With TM, we obtain for PdAuAg2 (space group P-3m1, No. 164) a formation energy of 0.39 eV/atom. With PET-OMAD-S (machine-learned potential), we obtain for ScAuSn5 (space group P4/mmm, No. 123) a V/N of 24.4 Å^3/atom. Calculations on Li6Cu2In (space group Immm) with HSE06 yield a V/N of 15.9 Å^3/atom. With PBEsol, we obtain for Sr2LuInTe4 (space group P2/m, No. 10) a G_VRH of 21.78 GPa, an aggregate Young's modulus Y (VRH) of 54.41 GPa, an isotropic Poisson ratio (VRH) of 0.249, a longitudinal wave speed cL in a polycrystal of 3.274 km/s, a transverse acoustic velocity vT in polycrystalline form of 1.893 km/s and a Debye characteristic temperature from elastic data of 194.4 K. Calculations on IrSn4 (space group Ccce) (+1% uniaxial strain along [001]) with PBEsol (remark: doubtful) yield a density of electronic states g(E) within roughly 0.2 eV on either side of the Fermi level of 0.408 states/eV per atom and a ΔE vs. the undeformed cell of 1.020 meV/atom. Calculations on NbAu6Ag (space group C2/m) (-3.6% uniaxial strain along [001]) with r2SCAN yield a maximum first-shell bond length around silver of 2.951 Å and an average lateral strain of 1.616 %. With HSE06+D3, we obtain for GeBr3 (space group R-3, No. 148) (on the lattice of GeI3) (remark: doubtful) a reciprocal of the direction-averaged inverse hole effective mass of 2.401 m₀. Calculations on Pd2CuGa (space group P4/mmm, No. 123) (-1.6% biaxial strain in the (001) plane) with r2SCAN yield a V/N of 13.6 Å^3/atom. Calculations on zirconium trisulfide (ZrS3) (space group Cmcm, No. 63) (+1.5% uniaxial strain along [001]) with MN12-SX yield a theoretical E_gap of 2.09 eV. As measured, unstrained ZrS3 (P21/m) has a band gap of 2.0 eV (roughly, at an unstated temperature). Calculations on Li8SnPbO8 (space group Amm2, No. 38) with HSE06 yield an electron band mass of 0.58 m₀. Calculations on Y2NiZn (space group P21/m, No. 11) (-1.6% uniaxial strain along [001]) with mBEEF yield a density of electronic states g(E) within roughly 0.2 eV on either side of the Fermi level of 0.826 states/eV per atom. With r2SCAN+D3(BJ), we obtain for NbS2 (space group P63mc) a density of electronic states g(E) within roughly 0.2 eV on either side of the Fermi level of 0.605 states/eV per atom. Calculations on Ga3In4As4Sb3 (space group R3m, No. 160) with LDA (remark: doubtful: it includes the strain energy of another functional's geometry) yield a formation energy of -0.19 eV/atom. With PET-OMat-S (machine-learned potential), we obtain for Mg2Cd3Se3Te2 (space group R3m, No. 160) a V/N of 31.3 Å^3/atom. With OFR2, we obtain for HfZrV6N8 (space group Fmmm, No. 69) a density of electronic states g(E) within roughly 0.4 eV on either side of the Fermi level of 0.787 states/eV per atom. Calculations on Sr3TiFe2O9 (space group P4/mmm, No. 123) with PET-OMat-S (machine-learned potential) yield a V/N of 12.0 Å^3/atom. With r2SCAN, we obtain for LaScAl4 (space group Pmma) a V/N of 20.2 Å^3/atom. Calculations on Hg2Pt2Ga (space group C2/c, No. 15) with PET-OMat-S (machine-learned potential) yield a formation energy of -0.19 eV/atom. With PBEsol, we obtain for Mg3YLu2Ir2Au (space group Amm2, No. 38) a theoretical E_gap of 0.00 eV. With PET-OMat-S (machine-learned potential), we obtain for Ag2MgSnS4 (space group I-42m, No. 121) an elastic stiffness constant C44 of 22.45 GPa, an isotropic Poisson ratio (VRH) of 0.356, a longitudinal wave speed cL in a polycrystal of 4.196 km/s, a transverse acoustic velocity vT in polycrystalline form of 1.981 km/s and a Debye characteristic temperature from elastic data of 228.8 K. Calculations on La2CuAu3Pb4 (space group P-4m2, No. 115) with PBEsol yield a V/N of 25.0 Å^3/atom. Calculations on Ga2B3NSb4 (space group R3m, No. 160) with MACE-MPA-0 (machine-learned potential) yield a lowest zone-centre optic mode frequency (negative when imaginary) of -185.7 cm^-1. With r2SCAN, we obtain for Pd2AuNiSn4 (space group P-3m1, No. 164) a V/N of 19.9 Å^3/atom. With TPSS, we obtain for TaNbAsO7F (space group Amm2, No. 38) (remark: doubtful: it includes the strain energy of another functional's geometry) a formation energy of -2.22 eV/atom.